Task: estimate the HSE06 hybrid DFT result for Rb₂Cr₂O₇ in P1̄.
Answer: calculated band gap 4.2 eV

Task: estimate the HSE06 hybrid DFT result for La₃CuGeSe₇ in P6₃.
Answer: calculated band gap 2.1 eV
In the lab, La3CuGeSe7 (P63) shows a band gap of 2.0 eV (hexagonal, approximate value).

Task: estimate the HSE06 hybrid DFT result for Ta₅N₆ in P6₃/mcm.
Answer: calculated band gap 0.0 eV

Task: estimate the HSE06 hybrid DFT result for Y₁₆Hf₁₅AsO₅₆ in R3̄m.
Answer: calculated band gap 1.2 eV

Task: estimate the HSE06 hybrid DFT result for chalcopyrite CuGaSe₂.
Answer: calculated band gap 1.4 eV
In experiments on it, the band gap is 1.68 eV (chalcopyrite).

Task: estimate the r2SCAN meta-GGA result for CdAlSbTe in R3m.
Answer: calculated band gap 1.4 eV

Task: estimate the G0W0 with spin-orbit coupling result for PbSb2O6-type CaSb₂O₆.
Answer: calculated band gap 5.6 eV
Experiment gives it a band gap of 3.6 eV (layered structure).

Task: estimate the r2SCAN meta-GGA result for Zr4RhCd in P4/mmm.
Answer: calculated band gap 0.0 eV

Q: What does r2SCANh give for Zn₁₆ZrGe₈Si₇N₃₂ in P1?
A: The calculated band gap is 3.9 eV.

Task: estimate the HSE06 hybrid DFT result for AuSeO₃ in P1̄.
Answer: calculated band gap 2.6 eV

Task: estimate the PBE0 result for Zn₇Hf₈VF₄₈ in R3̄.
Answer: calculated band gap 4.2 eV

Task: estimate the HSE06 hybrid DFT result for Sc₁₆Ge₁₅O₅₀(CO₆) in R3̄m.
Answer: calculated band gap 5.0 eV

Task: estimate the DD-RSH-CAM with spin-orbit coupling result for RhI₃ in C2/m.
Answer: calculated band gap 1.9 eV
In experiments on it, the optical gap is 1.2 eV (powder).

Q: What does HSE06 hybrid DFT give for TiMoN2 in P-6m2?
A: The calculated band gap is 0.0 eV.

Task: estimate the G0W0 with spin-orbit coupling result for B₂AsP in I4̄2d.
Answer: calculated band gap 2.0 eV

Task: estimate the HSE06 hybrid DFT result for xenotime YPO4 in I41/amd.
Answer: calculated band gap 7.8 eV
As measured, it has an optical gap of 8.55 eV (powder, 7 K, exciton peak in VUV luminescence excitation spectrum).

Q: What does r2SCAN meta-GGA give for Ta₃Co₅ in R3̄m?
A: The calculated band gap is 0.0 eV.

Task: estimate the r2SCAN+rVV10 result for SrLuCuS₃ in Cmcm.
Answer: calculated band gap 1.5 eV

Task: estimate the HSE06 hybrid DFT result for monoclinic InNbO₄.
Answer: calculated band gap 4.8 eV

Q: What does HSE06 hybrid DFT give for Ca₂Pt₃O₈ in R3̄m?
A: The calculated band gap is 3.0 eV.

Q: What does r2SCAN meta-GGA give for PrMoO₄ in C2/c (remark: 4f levels left out)?
A: The calculated band gap is 0.1 eV.

Q: What does HSE06 hybrid DFT give for Sr2SmNbO6 in P21/c (remark: 4f levels left out)?
A: The calculated band gap is 4.8 eV.

Task: estimate the HSE06 hybrid DFT result for CuCd2AlS4 in Cm.
Answer: calculated band gap 1.7 eV

Q: What does HSE06 hybrid DFT give for Li₂CdSiTe₄ in I4̄?
A: The calculated band gap is 2.4 eV.